Simulation summary

HSEsol run on NiCsI3 (P63/mmc, #194) (remark: not the ground state) finished: calculated Eg = 2.3 eV; vs experiment: optical gap 1.47 eV (powder, diffuse reflectance)
r²SCAN run on Ni5Pt6Si(010) surface (Cmmm, #65), 17.3 Å film finished: calculated Eg = 0.0 eV
r2SCAN+rVV10+SOC run on CoHfSi(001) surface (Pnma, #62), 10.5 Å film finished: calculated Eg = 0.0 eV
v2-sregTM run on PdNb, (100)-oriented film, about 9 Å thick (on the ordered crystal's own axes) finished: calculated Eg = 0.0 eV
HISS+SOC run on LaRuSi2 (P21/m), (010) surface, 6.1 Å film finished: calculated Eg = 0.0 eV
HSE06 run on wulfenite (lead molybdenum oxide) finished: calculated Eg = 4.0 eV
PBEsol run on AlMg2NaSeS3 (Cm, #8) finished: calculated Eg = 3.0 eV
GLLB-SC run on ZnCd2SeTe2(010) surface (Cm, #8), 8.8 Å film finished: calculated Eg = 2.6 eV